First-principles data

ordered Cd0.5Hg0.5S (No. 115) | PET-OMAD-S (machine-learned potential) | bulk modulus: 59 GPa
aluminum arsenide, +2.25% [111] uniaxial strain | GGA-PBEsol | bulk modulus: 68 GPa [expt.: unstrained AlAs (zincblende, F-43m): bulk modulus = 77 GPa]
ordered Cd0.75Hg0.25S (No. 215) | GGA-PBEsol | bulk modulus: 61 GPa
TiRu3Ta2 (No. 164) | MACE-MPA-0 (machine-learned potential) | bulk modulus: 213 GPa
CaScSiH (No. 187) | PET-MAD-S 1.6 (machine-learned potential) | bulk modulus: 58 GPa
Co2ZrSi2 (Fmmm) | PET-OMAD-S (machine-learned potential) | bulk modulus: 182 GPa
γ-cuprous bromide (No. 216) | PET-OMAD-S (machine-learned potential) | bulk modulus: 54 GPa [expt.: bulk modulus = 36.6 GPa (powder, high-pressure neutron diffraction)]
Ca3GeN (No. 221) | PET-OMat-S (machine-learned potential) | bulk modulus: 53 GPa
hexagonal rhenium diboride | PET-OMAD-S (machine-learned potential) | bulk modulus: 323 GPa [expt.: bulk modulus = 360 GPa (hexagonal ReB2, synchrotron powder XRD in diamond anvil cell)]
B2 ScRu (Pm-3m) | GGA-PBEsol | bulk modulus: 157 GPa
hcp magnesium metal | GGA-PBEsol | bulk modulus: 38 GPa [expt.: bulk modulus = 35.5 GPa (hcp, 298 K, self-consistent average of single-crystal elastic constants)]
HfSiSe (P4/nmm) | GGA-PBEsol | bulk modulus: 126 GPa